First-principles data

Task: estimate the SCAN result for TaP [I41md].
Answer: formation enthalpy -0.97 eV atom⁻¹

Task: estimate the HSE06 result for MoNi2 [C2/c].
Answer: average DOS within approximately ±0.2 eV of the Fermi level 0.521 states/eV per atom

Task: estimate the HSE06 result for stannite Cu2ZnSnS4.
Answer: calculated band gap 1.16 eV

Q: What does r2SCAN give for MgHfSiO5 [C2/c]?
A: The calculated smallest direct gap is 5.178 eV.

Task: estimate the WC result for Sc2S [P-3m1] (ε_[1-100] = +3.6%, uniaxial).
Answer: average DOS within approximately ±0.2 eV of the Fermi level 1.067 states/eV per atom, mean Fermi velocity ⟨v_F⟩ 2.162 10⁵ m/s, total energy per atom referenced to zero strain 8.790 meV per atom and applied uniaxial stress (σ > 0 for tension) 3.785 GPa

Task: estimate the r2SCAN result for Ga2Al2P3Bi [P3m1].
Answer: formation enthalpy -0.39 eV atom⁻¹

Task: estimate the r2SCAN result for Hf2GeTiO8 [Cmm2].
Answer: softest optical mode frequency at q = 0 (negative if unstable) 85.21 cm^-1, average high-frequency dielectric constant 4.908 and direction-averaged n(0) 2.215

Q: What does r2SCAN give for La4NiIn3 [Pmm2]?
A: The softest optical mode frequency at q = 0 (negative if unstable) is -30.67 cm^-1.

Task: estimate the r2SCAN result for LaSe2 [Immm] ((010) biaxial strain, ε = +0.75%).
Answer: calculated band gap 1.33 eV
Experiment gives LaSe2 (P21/c) a band gap of 1.06 eV (film, optical transmission).

Task: estimate the r2SCAN result for LaRu2SiAs [I4mm] ((001) biaxial strain, ε = +0.5%).
Answer: lattice parameter a 4.243 angstrom, unit-cell edge length c 10.16 angstrom, density ρ 8.063 g/cm^3, average nearest-neighbor distance ⟨d_NN⟩ 2.571 angstrom, shortest bond length from Si to its first coordination sphere 2.374 angstrom and distance from silicon to the furthest atom in its first coordination sphere 2.374 angstrom

Task: estimate the r2SCAN result for GaAsSe3Te [P1].
Answer: calculated band gap 1.41 eV

Task: estimate the LDA (VWN) result for CdInAsS [R3m].
Answer: calculated band gap 0.00 eV

Q: What does PET-OMAD-S (machine-learned potential) give for SnPtTe4 [Imma]?
A: The formation enthalpy is -0.20 eV atom⁻¹.

Q: What does rSCAN give for IrPdCuGa [F-43m] ((001) biaxial strain, ε = +1%)?
A: The mean atomic volume is 13.6 Å^3/atom.

Q: What does rVV10 give for 1T-ZrTe2 [P-3m1]?
A: The average DOS within approximately ±0.4 eV of the Fermi level is 0.323 states/eV per atom.

Q: What does r2SCAN give for RbCO3 [R-3c] (lattice parameters set to CsCO3 values)?
A: The softest optical mode frequency at q = 0 (negative if unstable) is 47.10 cm^-1.